Hf2RuZn (1 1 0) surface (space group P4/mmm), 11.4 Å thin film
functional: HSE
DOS near EF (about ±0.2 eV): 0.380 states/eV per atom

SrAuIn (1 0 0) surface (space group Pnma), 11.5 Å thin film
functional: HSE
remark: doubtful: it includes the strain energy of another functional's geometry
surface energy: 0.82 J m⁻²

Sc2TiO5 (0 0 1) surface (space group Cmcm), 10.0 Å thin film
functional: HSE
calculated VBM–CBM gap: 5.26 eV

B1 NpTe
functional: HSE12s
calculated VBM–CBM gap: 0.00 eV

epsilon-Ti2N (0 0 1) surface (space group P4_2/mnm), 4.5 Å thin film
functional: r²SCAN
work function: 3.45 eV

PNO (space group I212121), neutral P vacancy, 48-atom cell, from the pure elements
functional: HSE
defect formation enthalpy ΔHf: 9.67 eV

AlB2-type YB2 (space group P6/mmm), calcium dopant on an yttrium site, 1 of 8 replaced
functional: r²SCAN+rVV10
remark: doubtful: it includes the strain energy of another functional's geometry
substitution energy: 1.60 eV

La3Zn2 (1 0 1) surface (space group I4/mmm), 11.0 Å thin film
functional: r²SCAN+rVV10
work function: 3.29 eV

Zr2NbMoS8 (space group Imm2), neutral sulfur monovacancy (site 1 of 4), periodic cell with 24 atoms
functional: HSE12s
DOS near EF (about ±0.4 eV): 0.321 states/eV per atom

MgNb2Ir2 (1 0 0) surface (space group P4/mbm), 3.8 Å thin film
functional: HSE
calculated VBM–CBM gap: 0.00 eV

KMoPO5Cl (space group P4/nmm)
functional: r²SCAN
remark: doubtful: the result may have an error that comes from the set-up or the analysis
highest spin moment of any atom: 0.497 μB
experimental value: KMoPO5Cl (C2/m): ordered moment 0.54 μB (for Mo, 1.5 K, neutron powder diffraction)

TiPt4, (001) film, about 14 Å thick (on the ordered crystal's own axes), with Ir for the outermost Pt
functional: r²SCAN
work function: 4.77 eV

Y3C (11-20) surface (space group R-3m), 3.5 Å thin film
functional: rMS-RPBEl
calculated VBM–CBM gap: 0.00 eV

Pt3TeSe5 (space group R3), sheet, 1 layer
functional: LDA
remark: doubtful
ionisation energy: 5.64 eV

SrAu2In (space group R-3m), magnesium dopant on an indium site, 1 of 8 replaced
functional: r²SCAN
a-axis lattice constant: 4.749 Å
cell parameter along the c axis: 15.55 Å
average of the 6 shortest interatomic distances from the doping site: 2.756 Å
per-atom volume change ΔV/V0: -0.207 %

AgPS (1 0 0) surface (space group Pnma), 5.9 Å thin film
functional: HSE
calculated VBM–CBM gap: 0.64 eV